DFT results

Task: estimate the GGA-PBEsol result for molybdenum (Fm-3m, #225) (remark: doubtful: it includes the strain energy of another functional's geometry).
Answer: energy relative to the bcc structure 441.9 meV/atom

Task: estimate the GGA-PBEsol result for Hf2Zr2CN2 (R3m) (+1.5% biaxial strain in the (0001) plane).
Answer: volume 13.8 Å³ per atom

Q: What does GGA-PBEsol give for magnesium silicon nitride (P-6m2, #187) (remark: doubtful)?
A: The formation energy is -0.59 eV per atom.

Q: What does PBE+D3(BJ) give for ordered In0.25Ga0.75Se0.75S0.25 (P3m1, #156) (ε_biax = +1.2% in the (0001) plane)?
A: The hole mass (harmonic mean over directions) is 0.188 m_e, the energy relative to the unstrained cell is 2.289 meV/atom and the mean in-plane stress, positive in tension is 1.197 GPa.

Task: estimate the LDA result for WVO5 (Pmn21, #31) (ε_biax = -1.2% in the (001) plane).
Answer: magnetic moment 0.12 μB per atom

Task: estimate the MS2 result for fluorite-type cobalt disilicide (Fm-3m, #225).
Answer: density of states within about 0.2 eV of the Fermi level 0.331 states/eV per atom and mean Fermi velocity 7.680 10⁵ m/s

Task: estimate the GGA-PBEsol result for a sheet of TlGaTe2 (remark: doubtful).
Answer: ionization energy 4.74 eV

Q: What does revPBE give for ordered Ga0.75Al0.25Sb (P3m1, #156)?
A: The theoretical smallest direct gap is 0.164 eV.

Task: estimate the GGA-PBEsol result for nickel disilicide (I4/mmm, #139).
Answer: density of states within about 0.2 eV of the Fermi level 0.540 states/eV per atom, mean Fermi velocity 6.300 10⁵ m/s and energy relative to the fluorite structure 373.8 meV/atom

Task: estimate the r²SCAN result for ordered NaTa0.5Nb0.5O3 (R3, #146) (ε_biax = +1% in the (0001) plane) (remark: doubtful).
Answer: hole mass (harmonic mean over directions) 3.982 m_e

Q: What does LDA give for InAuN2 (R-3m) (remark: doubtful: it includes the strain energy of another functional's geometry)?
A: The formation energy is 0.59 eV per atom.

Task: estimate the PET-MAD-S 1.6 (machine-learned potential) result for ordered Sn0.4Ge0.6 (Cm, #8) (ε_biax = +2.25% in the (001) plane).
Answer: volume 28.5 Å³ per atom

Task: estimate the BLYP result for NbMo3C2N2 (Pm) (-2.4% biaxial strain in the (010) plane).
Answer: volume 10.7 Å³ per atom

Q: What does rVV10 give for ordered MnS0.5Se0.5 (P4mm, #99) (ε_biax = +1% in the (001) plane)?
A: The volume is 21.1 Å³ per atom.

Q: What does WC give for ordered Ta0.5Nb0.5VO5 (Pm, #6) (ε_biax = +1% in the (100) plane)?
A: The electron effective mass is 1.20 electron masses.

Q: What does GGA-PBE give for ordered Ge0.125Si0.875 (I-42m, #121) (ε_biax = -0.5% in the (001) plane)?
A: The volume is 20.8 Å³ per atom.

Q: What does GGA-PBEsol give for RuSr2O2S2 (I4/mmm, #139) (ε_biax = +0.75% in the (110) plane)?
A: The theoretical band gap is 0.00 eV.

Q: What does LDA give for potassium hexabromoselenate (Fm-3m, #225) (under uniaxial strain of +2% in the [110] direction, other dimensions fixed)?
A: The mean distance to the nearest neighbour is 2.777 Å, the shortest distance from Se to its first shell of neighbours is 2.549 Å and the longest distance from Se to its first shell of neighbours is 2.552 Å.

Q: What does GGA-PBEsol give for CdGeNAs (P3m1, #156) (at p = 3 GPa)?
A: The volume is 18.7 Å³ per atom.

Q: What does GGA-PBE give for ZrOHCl (Pmm2, #25) (ε_biax = -0.8% in the (001) plane)?
A: The lattice constant a is 3.065 Å, the lattice constant b is 3.299 Å, the lattice constant c is 5.601 Å, the density is 4.213 g/cm³, the mean distance to the nearest neighbour is 1.696 Å and the strain normal to the (001) plane is 0.435 %.

Q: What does GGA-PBE give for NiPtGeSi (Pmn21, #31) (ε_[010] = +3%, uniaxial)?
A: The volume is 14.8 Å³ per atom.

Q: What does WC give for GaAlO3 (R3c, #161) ((0001) in-plane biaxial strain of +3.6%, no out-of-plane cell relaxation)?
A: The hole mass (harmonic mean over directions) is 1.862 m_e.

Task: estimate the LDA result for BiPbAg2Ca4 (R-3m, #166).
Answer: density of states within about 0.2 eV of the Fermi level 0.290 states/eV per atom

Task: estimate the PET-OMat-S (machine-learned potential) result for spinel zirconium(IV) nitride.
Answer: shear modulus (Hill average) 79.57 GPa, Young's modulus (Hill average) 210.0 GPa, elastic constant C11 270.0 GPa, elastic constant C12 156.1 GPa, elastic constant C44 99.54 GPa and Poisson's ratio (Hill average) 0.320
In the lab, Zr3N4 (Pnma) shows a Young's modulus of 171.5 GPa (film, mean of five paired hardness and modulus readings).